compound & symmetry & system & functional & result & experiment \\
\hline
NbSSe & No. 156 & In on the Nb site (site 1 of 4), 8.33% In doping & PBE+D3(BJ) & cell parameter a 3.384 angstrom; lattice constant c 23.99 angstrom; average distance from the dopant site to its 6 nearest neighbors 2.694 angstrom; volume change per atom 2.027 % & - \\
ScMnSi & No. 189 & As on the Si site (next to 3 Mn and 6 Sc), 11.1% As doping & DFT-PBEsol & cell parameter a 6.452 angstrom; lattice constant c 3.778 angstrom; average distance from the dopant site to its 9 nearest neighbors 2.671 angstrom; volume change per atom 0.193 % & - \\
Ta3NbC4 & No. 221 & Hf on the Nb site, sublattice concentration 1/4 & DFT-PBE & cell parameter a 4.486 angstrom; average distance from the dopant site to its 6 nearest neighbors 2.257 angstrom; volume change per atom 0.633 % & - \\
InAlO3 & R3m & - & DFT-r2SCAN & cell parameter a 3.243 angstrom; lattice constant c 17.94 angstrom; D_calc 5.787 g cm⁻³; mean nearest-neighbour distance 1.936 angstrom; shortest interatomic contact 1.872 angstrom & - \\
ScCu2 & No. 139 & - & DFT-PBE & cell parameter a 3.309 angstrom; lattice constant c 8.394 angstrom & - \\
orthorhombic perovskite barium titanate & - & Pb on the Ba site, sublattice concentration 1/8 & DFT (LDA) & cell parameter a 3.919 angstrom; unit-cell parameter b 5.581 angstrom; lattice constant c 5.596 angstrom; average distance from the dopant site to its 12 nearest neighbors 2.788 angstrom; volume change per atom -0.254 % & - \\
CoNi2TeO6 & No. 146 & - & DFT-PBE & cell parameter a 5.164 angstrom; lattice constant c 13.97 angstrom & - \\
silver indium sulfide & No. 166 & - & DFT-PBE & cell parameter a 3.820 angstrom; lattice constant c 19.32 angstrom; D_calc 5.853 g cm⁻³; mean nearest-neighbour distance 2.703 angstrom; shortest interatomic contact 2.675 angstrom & a = 3.772, c = 19.349 Å (293 K, synchrotron powder X-ray diffraction); AgInS2 (chalcopyrite, I-42d): density 4.97 g/cm³ \\
WMoSe3Te & No. 156 & Fe on the W site, sublattice concentration 1/4 & rev-vdW-DF2 & cell parameter a 3.364 angstrom; lattice constant c 13.22 angstrom; average distance from the dopant site to its 6 nearest neighbors 2.556 angstrom; volume change per atom -0.317 % & - \\
Cd3SeTe2 & No. 119 & Cl on the Se site, 20% Cl doping & DFT-PBEsol & cell parameter a 4.539 angstrom; lattice constant c 18.97 angstrom; average distance from the dopant site to its 4 nearest neighbors 2.824 angstrom; volume change per atom 1.047 % & - \\
InScZnO4 & No. 160 & - & DFT-PBEsol & cell parameter a 3.392 angstrom; lattice constant c 26.36 angstrom; D_calc 5.482 g cm⁻³; mean nearest-neighbour distance 2.025 angstrom; mean interatomic distance between scandium and its 5 nearest neighbouring atoms 2.019 angstrom & - \\
TaNbAsP & No. 44 & - & DFT-PBE & cell parameter a 3.374 angstrom; unit-cell parameter b 3.433 angstrom; lattice constant c 11.59 angstrom; D_calc 9.397 g cm⁻³; mean nearest-neighbour distance 2.563 angstrom; shortest interatomic contact 2.535 angstrom & - \\
BiSbSeTe2 & - & 2D sheet & DFT-PBE & cell parameter a 4.284 angstrom; vertical distance between the top and bottom atoms 7.194 angstrom & - \\
cubic gallium antimonide & - & - & DFT-PBEsol & cell parameter a 6.112 angstrom; D_calc 5.572 g cm⁻³; mean nearest-neighbour distance 2.646 angstrom; mean interatomic distance between antimony and its 4 nearest neighbouring atoms 2.646 angstrom & a = 6.12 Å (zincblende, 293 K), density 5.619 g/cm³ (single crystal, 293 K) \\
zinc-blende indium antimonide & No. 216 & Fe on the In site, sublattice concentration 1/16 & DFT-r2SCAN & cell parameter a 6.522 angstrom; average distance from the dopant site to its 4 nearest neighbors 2.643 angstrom; volume change per atom -1.732 % & - \\
GaAlO3 & No. 4 & N on the O site (next to 1 Al and 2 Ga), 16.7% N doping & DFT-PBEsol & cell parameter a 5.744 angstrom; unit-cell parameter b 5.108 angstrom; lattice constant c 5.656 angstrom; average distance from the dopant site to its 3 nearest neighbors 1.888 angstrom; volume change per atom 3.592 % & - \\
InTaO4 & Cmmm & Si substituting for In, under +2% of biaxial strain in the (100) plane ({110} on the underlying tetragonal axes), 1 in 4 & DFT-PBE & cell parameter a 6.582 angstrom; unit-cell parameter b 7.239 angstrom; lattice constant c 3.229 angstrom; average distance from the dopant site to its 6 nearest neighbors 1.932 angstrom; volume change per atom -2.953 % & - \\
1T-niobium disulfide & - & at a (0001) biaxial strain of +1% & PBE+D3(BJ) & cell parameter a 3.350 angstrom; lattice constant c 5.706 angstrom & NbS2 (P-3m1): a = 3.42, c = 5.938 Å (film, 293 K, synchrotron powder XRD) \\
Al8Se5S3 & P3m1 & Sn substituting for Al (site 5 of 8), 1 in 24 & r2SCAN+D3(BJ) & cell parameter a 3.673 angstrom; lattice constant c 32.46 angstrom; average distance from the dopant site to its 4 nearest neighbors 2.632 angstrom; volume change per atom -0.006 % & - \\
Sn2Ge5Si & No. 156 & Ga on the Ge site (site 4 of 5), 5% Ga doping & DFT-PBE & cell parameter a 4.198 angstrom; lattice constant c 13.82 angstrom; average distance from the dopant site to its 4 nearest neighbors 2.552 angstrom; volume change per atom -0.216 % & - \\
niobium monosulfide & No. 187 & - & DFT-r2SCAN & cell parameter a 3.298 angstrom; lattice constant c 3.312 angstrom & a = 3.32, c = 3.23 Å (WC type, S-poor, in equilibrium with Nb, X-ray powder diffraction) \\
B20 nickel monosilicide & No. 198 & Au on the Ni site, 25% Au doping & DFT-PBEsol & cell parameter a 4.666 angstrom; average distance from the dopant site to its 7 nearest neighbors 2.551 angstrom; volume change per atom 13.77 % & - \\
chalcopyrite copper gallium diselenide & - & - & DFT-PBE & cell parameter a 5.693 angstrom; lattice constant c 11.27 angstrom & a = 5.6 Å (chalcopyrite, X-ray diffraction) \\
Bi3SbS6 & - & Sn substituting for Bi (site 2 of 3) in a sheet, 1 in 6 & DFT-PBEsol & cell parameter a 3.947 angstrom; unit-cell parameter b 6.833 angstrom; vertical distance between the top and bottom atoms 6.595 angstrom; average distance from the dopant site to its 6 nearest neighbors 2.746 angstrom; areal strain based on area per atom -0.637 % & - \\
Ta7Nb & No. 229 & Sc on the Ta site (next to 8 Ta), sublattice concentration 1/28 & DFT-PBE & cell parameter a 6.648 angstrom; average distance from the dopant site to its 8 nearest neighbors 2.933 angstrom; volume change per atom 0.520 % & - \\
bismuth indate & No. 155 & Zn on the In site, 25% Zn doping & DFT-PBEsol & cell parameter a 5.734 angstrom; lattice constant c 14.98 angstrom; average distance from the dopant site to its 6 nearest neighbors 2.192 angstrom; volume change per atom -2.846 % & - \\
TaW6Mo & No. 10 & - & DFT-PBEsol & cell parameter a 2.739 angstrom; unit-cell parameter b 4.472 angstrom; lattice constant c 10.37 angstrom & - \\
cubic cadmium telluride & - & Au on the Cd site, sublattice concentration 1/16 & DFT-PBEsol & cell parameter a 6.466 angstrom; average distance from the dopant site to its 4 nearest neighbors 2.705 angstrom; volume change per atom -1.040 % & - \\
MoSTe & - & 2D sheet & DFT-PBE & cell parameter a 3.365 angstrom; mean nearest-neighbour distance 2.532 angstrom; vertical distance between the top and bottom atoms 3.377 angstrom; mean interatomic distance between molybdenum and its 6 nearest neighbouring atoms 2.579 angstrom & - \\
PdTa2S3Se3 & - & 2D sheet & DFT-PBE & cell parameter a 3.333 angstrom; unit-cell parameter b 18.69 angstrom; mean nearest-neighbour distance 2.461 angstrom; vertical distance between the top and bottom atoms 3.774 angstrom; mean interatomic distance between selenium and its 3 nearest neighbouring atoms 2.617 angstrom & - \\
InGaAlP3 & No. 156 & - & DFT-PBEsol & cell parameter a 3.942 angstrom; lattice constant c 19.54 angstrom & - \\
InGaNSb & No. 160 & - & DFT-PBEsol & cell parameter a 3.877 angstrom; lattice constant c 19.77 angstrom & - \\